HSE06 predicts that orthorhombic B4 P3 Sb1 [Amm2] (ε_[100] = +1.5%, uniaxial) has a calculated minimum direct band gap of 1.255 eV.
rSCAN predicts that monoclinic Ca5 Se6 Sr1 [C2/m] has a calculated minimum direct band gap of 3.144 eV.
PBE0 predicts that zinc-blende CdSe has a calculated minimum direct band gap of 2.140 eV. Experimentally, it has a band gap of 1.7 eV (zincblende, 300 K).
MGGAC gives Ca2SnTe3 [Immm] a calculated minimum direct band gap of 1.644 eV.
PBEsol gives 8H-SiC [P63mc] (at a pressure of 6 GPa) a calculated minimum direct band gap of 2.750 eV. Measurements on SiC (cubic, F-43m) at ambient pressure find a smallest direct gap of 6.0 eV (300 K).
GW (G₀W₀@PBE) gives rhombohedral Ag2 Cl6 Pb1 Sr1 [R-3] (at a pressure of 1.5 GPa) a calculated minimum direct band gap of 5.029 eV.
HSE06 predicts that zinc-blende MgTe (under uniaxial strain of +2.4% in the [110] direction, other dimensions fixed) has a calculated minimum direct band gap of 3.082 eV. In experiments on unstrained MgTe (zincblende, F-43m), the band gap is 3.4 eV (direct, low temperature).
DD-PBE0 gives AgGaSe2O8 [C2/m] (on the lattice of AgAlSe2O8) a calculated minimum direct band gap of 4.597 eV.
HSE06 gives trigonal ordered Ga0.625In0.375P [P3m1] a calculated minimum direct band gap of 1.508 eV.
evGW@r2SCAN predicts that orthorhombic ordered AlP0.25As0.75 [Pmm2] (ε_[001] = -4.5%, uniaxial) has a calculated minimum direct band gap of 1.880 eV.
rVV10 gives trigonal Mo2 S5 Se1 W1 [P3m1] a calculated minimum direct band gap of 1.055 eV.
DD-RSH-CAM gives triclinic Br2 Cl6 I3 Sb1 [P-1] (at a pressure of 6 GPa) a calculated minimum direct band gap of 2.234 eV.
SCAN0 gives monoclinic B1 Cu1 S2 [P21] a calculated minimum direct band gap of 2.692 eV. Experimentally, B1 Cu1 S2 (I-42d) has an optical gap of 3.61 eV (at an unstated temperature, by diffuse reflectance, on a powder).
HSE06 gives trigonal ordered Mg0.25Zn0.75S [P3m1] a calculated minimum direct band gap of 3.473 eV. As measured, Mg0.25Zn0.75S (alloy, P63mc) has a band gap of 3.95 eV (film, 300 K, optical transmission).
M05-2X predicts that wurtz-stannite Cu2CdSiS4 (ε_[010] = +1.5%, uniaxial) has a calculated minimum direct band gap of 5.060 eV. As measured, unstrained Cu2CdSiS4 (Pmn21) has a band gap of 2.52 eV (powder, UV/Vis/NIR diffuse reflectance).
RS-DDH predicts that trigonal Cd2 Se3 Zn1 [P3m1] (ε_[0001] = -2%, uniaxial) has a calculated minimum direct band gap of 1.701 eV. Measurements on unstrained Cd2 Se3 Zn1 (alloy, P63mc) find a band gap of 1.99 eV (295 K, photoluminescence).
HSE06 gives monoclinic Ba1 Hf1 O8 P2 [C2/m] (ε_[001] = +1.5%, uniaxial) a calculated minimum direct band gap of 6.862 eV.
PBEsol predicts that monoclinic Ge1 Hf1 O8 Sn2 [C2/m] (lattice parameters set to HfTi2GeO8 values) has a calculated minimum direct band gap of 2.928 eV.
evGW0@r2SCAN predicts that trigonal Mg2 S3 Zn1 [P-3m1] (lattice parameters set to Mg2ZnSe3 values) has a calculated minimum direct band gap of 3.361 eV.
DD-r2SCANH gives fluorite CeO2 (+2% (001) biaxial strain, out-of-plane dimension fixed) a calculated minimum direct band gap of 3.178 eV. As measured, unstrained CeO2 (cubic fluorite, Fm-3m) has a smallest direct gap of 3.27 eV (powder, UV-vis absorption).
HSE06 predicts that monoclinic F6 In2 Ti1 [C2/m] ([001]–[010] shear strain: +3%) has a calculated minimum direct band gap of 2.431 eV.
HSE06+D3(BJ) predicts that trigonal Mo2 O8 Zr1 [P-3m1] has a calculated minimum direct band gap of 4.816 eV.
HSE06 gives monoclinic Cd1 K1 Rb1 Se4 Zn2 [Cm] a calculated minimum direct band gap of 2.252 eV.
PBEsol gives trigonal Be1 S2 Te1 Zn2 [P3m1] a calculated minimum direct band gap of 0.413 eV.
LDA predicts that cubic As1 Au1 Ca1 Sr1 [F-43m] has a calculated minimum direct band gap of 0.556 eV.
QSGW predicts that rutile SnO2 [P42/mnm] (+3.6% uniaxial strain along [001]) has a calculated minimum direct band gap of 3.608 eV. As measured, unstrained SnO2 (P42/mnm) has a band gap of 3.5 eV (approximate).
HSE06 predicts that trigonal O9 Pb1 Sr3 Ti2 [P-3m1] has a calculated minimum direct band gap of 4.362 eV and a directional harmonic mean hole mass ⟨1/mh*⟩⁻¹ of 1.111 m_e.
GW (G₀W₀@HSE06) gives monoclinic Ag1 Al1 S3 Zn1 [Cm] (lattice parameters set to AgZnGaS3 values) a calculated minimum direct band gap of 2.974 eV.
r2SCAN gives rhombohedral S1 Te1 Tl1 Y1 [R3m] a calculated minimum direct band gap of 2.533 eV.
r2SCAN+rVV10 gives trigonal Ac1 F2 I1 [P-3m1] a calculated minimum direct band gap of 4.858 eV.
GLLB-SC predicts that trigonal Al2 Ga1 P3 [P3m1] (at a pressure of 0.5 GPa) has a calculated minimum direct band gap of 3.294 eV.
HISS predicts that w-BN [P63mc] ([1-100]–[11-20] shear strain: +1.12%) has a calculated minimum direct band gap of 11.01 eV, a total energy per atom referenced to zero strain of 1.014 meV atom⁻¹ and a shear stress τ of 5.027 GPa. When BN (hexagonal (layered), P63/mmc) is measured, the smallest direct gap is 6.42 eV (film, 300 K, photocurrent excitation spectroscopy).